Calculated properties

Crystal	Symmetry	System	Functional	Remark	Result	experiment
ScAl3O6	Cm	-	DFT (PBE)	-	calculated Eg 4.31 eV	-
molybdenum(VI) oxide	-	nanosheet, +0.75% in-plane biaxial strain	DFT (PBEsol)	-	electron affinity χ 6.74 eV	-
ordered Hf0.5Ti0.5SSe	-	nanosheet, uniaxial strain εxx = +2.4%, x ∥ shortest lattice vector	PBEsol+SOC	-	ionisation energy 5.46 eV	-
HfZrO4	Cmmm	-	GW (G₀W₀@PBE)	-	calculated Eg 5.14 eV	-
HfTaSiGe	Pmmm	-	DFT (PBEsol)	doubtful: it includes the strain energy of another functional's geometry	E_f -0.37 eV per atom	-
TiCo	Pm-3m	-	DFT (PBE)	not the ground state	atomic volume 13.3 Å³ per atom	-
GeGa2Te4	-	sheet	DFT (PBEsol)	-	mean nearest-neighbour distance 2.759 Å; z_max − z_min of the atomic positions 10.06 Å; lattice parameter a 4.003 Å; average nearest-neighbor distance at the 6-coordinate Ga site 2.837 Å	-
demicheleite-(I) (bismuth sulfide iodide)	Pnma	[100] axis strained by -4.5%, remaining dimensions unchanged	r2SCAN+rVV10	doubtful	directional harmonic mean hole mass ⟨1/mh*⟩⁻¹ 1.226 m_e	-
CdCl2	R-3m	+3% shear strain between [0001] and [1-100]	PBE+D3(BJ)	-	mean nearest-neighbour distance 2.650 Å; minimum first-shell coordination distance d_min of Cd 2.650 Å; maximum distance from Cd to its first-shell neighbors 2.657 Å	-
In2Sb2S3Te3	Cm	-	PET-OMat-S+D3(BJ) (machine-learned potential)	-	atomic volume 27.0 Å³ per atom	-
scandium phosphide	Fm-3m	at a pressure of 16 GPa	DFT (PBEsol)	-	lattice parameter a 5.039 Å; ρ 3.942 g/cc; mean nearest-neighbour distance 2.519 Å	ScP (Fm-3m) at ambient pressure: a = 5.312 Å (X-ray diffraction), density = 3.28 g/cm³ (X-ray)
SnGeO4	I-4m2	+1.2% uniaxial strain along [001]	PET-OMAD-S (machine-learned potential)	-	energy difference ΔE with respect to the unstrained lattice 0.795 meV atom⁻¹; uniaxial tensile stress (negative in compression) 1.751 GPa	-